Simulation summary

Within PBE+D2, TiMoSTe3 in P3m1 (-2.25% uniaxial deformation along [0001]) is found to have a computed band gap of 0.00 eV.

Within HSE06@PBE, Rb2KInF6 in Fm-3m (+2.4% biaxial strain in the (001) plane) is found to have a computed band gap of 7.39 eV.

Within HSE06@PBE, K2Li3GaO4 in P2_1/c (under biaxial strain of -0.8% in the (001) plane) is found to have a computed band gap of 5.16 eV.

2H-Si0.5Ge0.5 (-1.2% uniaxial deformation along [11-20]) was studied in HSE06, where its computed band gap equals 0.93 eV. Experimentally, Si0.5Ge0.5 (alloy, amorphous) has an optical gap of 1.45 eV (film, hydrogenated a-Si,Ge:H, about 50 at.% Ge, glow discharge, Tauc plot).

Within PBEsol, CoCuRh4O8 in F-43m (uniaxially strained by -2.25% along [001], zero transverse strain) is found to have a computed band gap of 0.00 eV.

LaYO3 in P-3m1 was studied in LDA, where its computed band gap equals 3.62 eV.

Within LDA, SbB3N4 in Imm2 (on the lattice of AlB3N4) is found to have a computed band gap of 0.00 eV.

PbSrSn2O6 in Fm-3m was studied in HSE06@PBE, where its computed band gap equals 2.75 eV.

Within HSE06@PBE, In2Ge2O7 in Fd-3m (+2.4% uniaxial deformation along [111]) is found to have a computed band gap of 2.62 eV. In experiments on unstrained In2Ge2O7 (C2/m), the band gap is 4.43 eV.

Within HSE06@PBE, GaAlN2 in R3m is found to have a computed band gap of 3.80 eV.

Within HSEsol, a two-dimensional (2D) nanosheet of HfO2 is found to have a computed band gap of 6.46 eV.

ordered Sc0.5Al0.5N in C2/m (under biaxial strain of -0.8% in the (010) plane) was studied in B3LYP, where its computed band gap equals 2.34 eV.

ordered InP0.5As0.5 in P3m1 was studied in PBE0@PBE, where its computed band gap equals 1.38 eV.

Within GW (G0W0@PBE), Y2SSe2 in P-6m2 (-1% biaxial strain in the (0001) plane) is found to have a computed band gap of 2.08 eV.

ordered MgS0.25Se0.75 in Pm was studied in HSE06@PBE, where its computed band gap equals 3.73 eV.

MgCuP in P-62m was studied in PBE, where its computed band gap equals 0.00 eV.

half-Heusler ZrCoBi (uniaxially strained by -1.5% along [001], zero transverse strain) was studied in r2SCAN, where its computed band gap equals 1.14 eV.

SrCu2As2 in P-3m1 was studied in PBEsol, where its computed band gap equals 0.00 eV. In experiments on SrCu2As2 (I4/mmm), the band gap is 0 eV (a metal, no gap).

ZrSiC2 in P3m1 (under biaxial strain of +0.8% in the (0001) plane) was studied in LDA, where its computed band gap equals 0.86 eV.

Within PBEsol, HfTi2TaN4 in P3m1 (+5.4% shear, axes [0001] and [1-100]) is found to have a computed band gap of 0.00 eV.

Within HSE06, wurtzite CuI in P6_3mc is found to have a computed band gap of 2.74 eV. In the lab, CuI (F-43m) shows a band gap of 3.1 eV (approximate value).

Sn2PbSi in R3m was studied in TPSS, where its computed band gap equals 0.00 eV.

Within PBEsol, eta-Hf3N2 (under biaxial strain of -1% in the (0001) plane) is found to have a computed band gap of 0.00 eV.

Cs2FI in R-3m was studied in PBE, where its computed band gap equals 3.58 eV.

Within GW (G0W0@PBE), ordered GeSe0.75Te0.25 in Pm (under biaxial strain of -2% in the (001) plane) is found to have a computed band gap of 0.41 eV.

PtNi3Ge2Si2 in Pm (-0.5% biaxial strain in the (001) plane) was studied in PBE, where its computed band gap equals 0.00 eV.

Within r2SCAN, La6AlPb in P4/mmm is found to have a computed band gap of 0.00 eV.

CaTiO3 in Pm-3m (on the lattice of PbTiO3) was studied in HSEsol, where its computed band gap equals 3.14 eV. Experimentally, unstrained CaTiO3 (perovskite, Pnma) has a band gap of 3.5 eV (approximate).

Within PBEsol, MnPbSTe in R3m (remark: not the ground state) is found to have a computed band gap of 0.36 eV.

LaScO3 in P3m1 was studied in HSE06, where its computed band gap equals 5.11 eV. As measured, LaScO3 (Pnma) has a band gap of 6.0 eV (onset of optical conductivity).

Within HSE06@PBE, Zn2SSe in P3m1 is found to have a computed band gap of 2.39 eV.

CdZn5O6 in P3m1 (at the lattice parameters of MgZn5O6) was studied in PBE, where its computed band gap equals 0.25 eV.